Calculated properties

crystal	space group	system	theory	remark	result	measured
CaSb₂O₆	#12	-	HSE06	-	volume 14.0 Å³ per atom	CaSb2O6 (P-31m): volume = 13.27 Å³/atom (294 K, diffraction)
SnS	#36	-	vdW-DF3-opt1	-	calculated smallest direct gap 0.832 eV	SnS (alpha-SnS, orthorhombic Pnma): smallest direct gap = 1.39 eV (single crystal, 27 K, spectroscopic ellipsometry)
Rh₂InSn₃	#42	-	r2SCAN	without LO-TO splitting	top optical phonon 225 cm⁻¹	-
Tl₂ZrF₆	#164	-	PBEsol	-	calculated smallest direct gap 4.994 eV	-
AgHg₂InSe₃S	#8	-	r2SCAN	-	volume 27.9 Å³ per atom	-
PtCo₂Pd	#99	-	HLE17	-	density of states within about 0.2 eV of the Fermi level 0.797 states/eV per atom; mean Fermi velocity 3.920 10⁵ m/s; spin polarisation near the Fermi level -67.48 %; largest spin moment on one atom 1.875 μB	-
RbReCl6	R-3	-1% biaxial strain in the (10-10) plane	SevenNet-0 (machine-learned potential)	-	energy relative to the unstrained cell 0.254 meV/atom; mean in-plane stress, positive in tension -0.134 GPa	-
Ca₂BiSbO₆	#146	-	SevenNet-0 (machine-learned potential)	-	elastic constant C44 51.05 GPa; Poisson's ratio (Hill average) 0.314; longitudinal speed of sound in a polycrystal 5.476 km/s; transverse speed of sound in a polycrystal 2.849 km/s; elastic Debye temperature 388.0 K	-
Mo2Sn3Sb	Fmm2	-	PBEsol	-	elastic Debye temperature 361.4 K	-
Al₃BP₃As	#25	-	ωB97X	-	calculated smallest direct gap 6.125 eV	-
NaZnSH	#166	-	PBEsol	-	lowest optical phonon at the zone centre (negative if imaginary) 60.16 cm⁻¹; mean electronic relative permittivity 4.591; long-wavelength refractive index (mean over directions) 2.143; birefringence (extraordinary less ordinary index) -0.196	-
RbYTe₂	#194	-	r2SCAN	-	volume 37.6 Å³ per atom	-
half-Heusler TiPtGe	-	+2% uniaxial strain along [001], other dimensions held	SOGGA11	-	lowest optical phonon at the zone centre (negative if imaginary) 185.7 cm⁻¹	-
ErZnAsO	#166	-	PBEsol	-	net moment 0.70 μB per atom	-
YScPdZn	#38	-	PBEsol	-	energy of formation -0.57 eV per atom	-
KCa2TaO5	Immm	-	PBEsol	without LO-TO splitting	top optical phonon 733 cm⁻¹	-